At the DFT-r2SCAN level, Mg3Se2Te in Imm2 shows a directionally averaged hole effective mass (harmonic mean) of 0.747 m0. At the DFT-PBEsol level, wurtzite beryllium selenide (+3% shear deformation between [1-100] and [11-20]) shows a lowest Γ-point phonon frequency excluding acoustic modes (imaginary reported as negative) of 93.46 cm⁻¹, a directionally averaged lattice thermal conductivity κL at 300 K of 86.57 W m⁻¹ K⁻¹, a κ_lat ⊥ c at 300 K of 87.68 W m⁻¹ K⁻¹, a c-axis lattice thermal conductivity at 300 K of 84.34 W m⁻¹ K⁻¹ and a κl,avg (300 K, no isotope scattering) of 193.9 W m⁻¹ K⁻¹. At the DFT-r2SCAN level, ordered Mg0.2Cd0.8Se0.2Te0.8 in Imm2 shows a mass density of 5.281 g/cm3, a mean nearest-neighbour (NN) spacing of 2.770 Å, an a-axis lattice constant of 4.569 Å, a cell length b of 4.576 Å, a cell length c of 31.99 Å and an avg. NN distance at the Cd site (4 neighbors) of 2.814 Å. At the DFT-r2SCAN level, RbPCl3F in P1 (remark: without LO-TO splitting) shows an ω_max(Γ) of 782 cm⁻¹. According to BLYP, AlZrZnSn in Pmmm (remark: doubtful: it includes the strain energy of another functional's geometry) has an E_form of -0.16 eV atom⁻¹. According to DFT-PBEsol, MnFePtNi3 in P4mm has an a-axis lattice constant of 2.618 Å, a cell length c of 10.36 Å, a mass density of 11.28 g/cm3, a mean nearest-neighbour (NN) spacing of 2.501 Å and an avg. distance from Mn to its 12 NNs of 2.538 Å. At the DFT-r2SCAN level, vanadium digermanide in I4/mmm shows a volume per atom of 14.5 A^3/atom. At the r2SCAN-L level, Mg2ZnSi in Amm2 shows a volume per atom of 18.4 A^3/atom. At the BEEF-vdW level, rock-salt tantalum monocarbide in Fm-3m shows a volume per atom of 11.2 A^3/atom. Measurements on it find a volume of 11.04 Å³/atom (diffraction). According to HISS, ScV3O6 in R3 (remark: doubtful) has a theoretical band gap of 3.17 eV. According to DFT-PBEsol, Cd4HgS5 in I-4m2 has a c13 of 54.80 GPa, a c33 of 73.23 GPa, a c44 of 25.78 GPa, a Voigt-Reuss-Hill Poisson ratio ν_VRH of 0.371, a polycrystalline longitudinal elastic wave velocity vl of 3.942 km s⁻¹ and a shear sound speed (polycrystalline) of 1.786 km s⁻¹. According to HSE06+D3(BJ), ordered InSe0.75S0.25 in R3m ((0001)-plane biaxial strain: +2%, cell clamped out of plane) (remark: without LO-TO splitting) has an ω_max(Γ) of 263 cm⁻¹.